DFT results

According to DFT (r2SCAN), Al2 C2 Cr1 V3 (P3m1) has a shear modulus μ of 136 GPa and an elastic modulus of 321 GPa.
At the PBEsol+DMFT at 600 K with a fixed double counting, paramagnetic level, Fe10 H9 Si10 Zr10 (P-4) (double counting: fixed, kelvin: 600) shows a DMFT gap in the paramagnetic phase of 0.0 eV, a DMFT mass enhancement 1/Z of 1.4, a Sommerfeld parameter γ per f.u. in dynamical mean-field theory (DMFT) of 91.6 mJ/(mol K²), a largest long-lived local moment along one axis in paramagnetic DMFT of 0.5 μ_B and a maximum DMFT instantaneous local moment √⟨m_z²⟩ of 1.74 μ_B.
According to DFT (r2SCAN), Al2 Li1 O6 Ru1 (R3) has a shear modulus μ of 112 GPa and an elastic modulus of 281 GPa.
According to DFT (PBE), Al2 Be15 Sc2 (R-3m) has a formation energy from the elements of -0.14 eV per atom.
At the DFT (r2SCAN) level, Ca1 Eu1 P4 Ru4 (P4/mmm) shows a largest local moment of 6.78 μ_B, a saturation magnetization of 0.47 T, an unsigned degree of spin polarisation at E_F of 12 % and a min(E_non-FM) − E_FM of 1 meV per magnetic atom.
At the r²SCAN+rVV10 level, Ag1 Cl2 Cu1 (P3m1) shows a volume of 20.2 Å³/atom.
At the r²SCAN+rVV10 level, C2 Co1 K2 O6 (I-42d) shows a largest local moment of 2.40 μ_B, a saturation magnetization of 0.00 T and a min(E_non-FM) − E_FM of -6 meV per magnetic atom.
At the DFT (r2SCAN) level, orthorhombic CaHfO3 (Pnma) shows a volume of 12.7 Å³/atom.
According to DFT (PBE), B1 Be1 Fe1 Mn1 (Pmc21) (transition: Curie) has a ΔE (magnetically ordered → spin-disordered) of 154 meV per spin, a ratio of spin-disordered to spin-ordered local moment magnitude of 82 % and a pressure difference Δp (magnetically disordered minus ordered) of -1.9 GPa.
According to DFT (r2SCAN), CeNi2Al3 (P6/mmm) has a calculated bandgap of 0.00 eV. As measured, it has a band gap of 0 eV (metallic, no gap).
According to hybrid DFT (HSE06), Ac1 Cl6 Lu1 (P3) has a calculated bandgap of 6.18 eV.
At the r²SCAN+rVV10 level, Bi4 Mn1 Se7 (C2/m) shows a net spin moment of 0.00 μB/atom.